Computed values

Within DFT-HSE06, rhombohedral Al$_2$InGaO$_6$ (R3, no. 146) (remark: doubtful: it includes the strain energy of another functional's geometry) is found to have a mixing enthalpy with respect to R3 In$_3$GaO$_6$ and R3 Al$_3$GaO$_6$ of 36.42 meV atom⁻¹.

A 2D sheet of orthorhombic CrSBr (Pmmn, no. 59) (2-layer slab) was studied in rev-vdW-DF2, where its maximum local spin moment equals 2.887 Bohr magnetons.

Within HSE06@PBE, a (110) slab of zinc-blende GaP (F-43m, no. 216) (thickness t = 15.6 Å) is found to have a computed bandgap energy of 1.8 eV. Experimentally, bulk GaP (zincblende, F-43m) has a band gap of 2.27 eV (300 K).

Within DFT-PBEsol, a (11-20) slab of rhombohedral La$_2$SbBi (R-3m, no. 166) (thickness t = 6.9 Å) is found to have an electron work function of 3.5 eV.

A (111) slab of fluorite-type NiSi$_2$ (thickness t = 15.6 Å) was studied in DFT-PBEsol, where its surface energy γ equals 1.2 J m-2.

Within PET-OMAD-S (machine-learned potential), hexagonal TaMoC$_2$ (P-6m2, no. 187) is found to have a bulk modulus B$_0$ of 299 GPa.

Within DFT-r2SCAN, a (11-20) slab of rhombohedral InGa$_2$Al$_2$Sb$_5$ (R3m, no. 160) (thickness t = 4.5 Å) is found to have a computed bandgap energy of 1.4 eV.

A (111) slab of cubic CdF$_2$ (thickness t = 12.5 Å) was studied in rVV10, where its electron affinity χ equals 5.4 eV. Experimentally, CdF2 (fluorite, Fm-3m) has an electron affinity of 4 eV (single crystal, photoemission yield).

A sheet of Cd2I3Cl (R-3m) (2 layers) was studied in HSE06@PBE, where its computed direct band gap equals 2.961 eV.

A (11-20) slab of trigonal InGaP$_2$ (P3m1, no. 156) (thickness t = 6.1 Å) was studied in HSE06@PBE, where its computed bandgap energy equals 1.8 eV. In the lab, InGaP2 (phase not stated) shows a band gap of 1.83 eV (p-type layer in tandem cell).

Within DFT-PBE, the (111) surface of Au (Fm-3m) (16.5 Å film) is found to have a DOS within ~0.2 eV of E$_F$ of 0.298 states/eV per atom.

chalcopyrite AgInTe$_2$ was studied in DFT-PBE, where its atomic volume equals 36 Å³ per atom. Measurements on AgInTe2 (I-42d) find a volume of 33.02 Å³/atom (diffraction).

The point defect Co$_{Cr}$ in rhombohedral CrF$_3$ (R-3c, no. 167) (sublattice concentration 1/8) was studied in DFT-r2SCAN (remark: doubtful: the moment doesn't fit the electron count, so bands are partly filled on this k-mesh), where its total spin magnetic moment of the cell equals 24.23 Bohr magnetons and its maximum local spin moment equals 3.095 Bohr magnetons.

A (010) slab of orthorhombic Ge$_2$N$_2$O (Cmc2$_1$, no. 36) (thickness t = 8.7 Å) was studied in PBE0@PBE, where its electron affinity χ equals 4.0 eV.

A (111) slab of pyrite-type MgTe$_2$ (thickness t = 4.1 Å) was studied in DFT-PBE, where its electron work function equals 4.7 eV.

Within PET-OMat-S+D3(BJ) (machine-learned potential), the point defect S$_{Se}^{0}$ (site 1 of 4) in monoclinic WSSe (Cm, no. 8) (24-atom cell, μ$_i$ = μ$_i$(pure element)) is found to have an E$_f$ of -0.6 eV.

The (11-20) surface of CdZnTe2 (P3m1) (6.8 Å film) was studied in DFT-PBE, where its mean nearest-neighbour distance equals 2.683 Å, its vertical distance between the film's topmost and bottommost nuclei equals 5.029 Å and its closest atom–atom distance equals 2.610 Å.

Within PET-OMAD-S (machine-learned potential), the point defect V$_{Ti}^{0}$ (site 3 of 3) in orthorhombic Ti$_3$NbC$_2$ (Imm2, no. 44) (24-atom cell, μ$_i$ = μ$_i$(pure element)) is found to have an E$_f$ of 4.7 eV.

Within MS2, the (001) surface of GeSb (Fm-3m) (8.6 Å film) (remark: doubtful: it includes the strain energy of another functional's geometry) is found to have a surface energy γ of 0.5 J m-2.

Within DFT-PBEsol, V6HgGe (Pm-3) (remark: doubtful) is found to have a DOS within ~0.4 eV of E$_F$ of 1.363 states/eV per atom and a spin polarisation of the electronic states near the Fermi level of -2.70 %.

The point defect V$_{Nb}^{0}$ in monoclinic LuNbO$_4$ (P2/c, no. 13) (simulation box of 24 atoms) was studied in DFT-r2SCAN, where its average outward displacement of the defect's nearest neighbors equals 0.178 Å and its maximum atomic displacement in the host lattice equals 0.204 Å.

Si substituting for As (site 2 of 2) in Ga4PAs2Sb (R3m) (12.5% Si) was studied in PBE+D4, where its DOS within ~0.4 eV of E$_F$ equals 0.086 states/eV per atom.

Within r²SCAN+D3(BJ), MoTe2 (P21/m) is found to have an average interlayer spacing of 6.948 Å.

Na5Li3O4 (P-43m) was studied in DFT-PBEsol (remark: doubtful), where its directional harmonic mean hole mass ⟨1/m$_h$*⟩⁻¹ equals 1.498 m0.

Within DFT-PBEsol, a (110) thin film of Hf$_2$Au (thickness ≈ 9 Å, Cd substituted for the outermost Au) is found to have a mean nearest-neighbour distance of 2.870 Å and a shortest interatomic distance between a substituted site and the remainder of the film of 3.010 Å.

A (100) slab of B19 WIr (thickness t = 6.7 Å) was studied in DFT-PBEsol, where its surface energy γ equals 3.1 J m-2.

Within HSE06@PBE, a 2D sheet of orthorhombic PbO (Pmn2$_1$, no. 31) (4-layer slab) is found to have a computed direct band gap of 2.812 eV. Experiment gives bulk PbO (P4/nmm) a smallest direct gap of 2.84 eV (300 K, optical absorption).

Within MACE-MPA-0 (machine-learned potential), tetragonal Sc$_2$TaNbO$_8$ (I-4, no. 82) is found to have an atomic volume of 11 Å³ per atom.

The point defect Pt$_{Co}$ in tetragonal NbCoSn (I-4m2, no. 119) ((001)-oriented, in-plane biaxial strain of -1.5%, 1 of 8 sites doped) was studied in WC (remark: doubtful: it includes the strain energy of another functional's geometry), where its energy of substitution equals 0.4 eV.

Within DFT-r2SCAN, In substituting for Sn in KLiSnN2 (P-4m2) (16.7% In) is found to have a unit-cell edge length a of 3.725 Å, a c lattice constant of 6.232 Å, a mean dopant–neighbour distance over the 4 closest atoms of 2.167 Å and a change in average atomic volume of 0.918 %.

Within BLYP, the point defect Cd$_{Ga}$ (next to 1 As and 3 P) in trigonal InGa$_2$PAs$_2$ (P3m1, no. 156) (sublattice concentration 1/8) is found to have a computed E$_{LUMO}$ − E$_{HOMO}$ of 0.000 eV.

Within DFT (LDA), the (111) surface of AuSn2 (Fm-3m) (15.4 Å film) (remark: doubtful) is found to have a DOS within ~0.2 eV of E$_F$ of 0.549 states/eV per atom.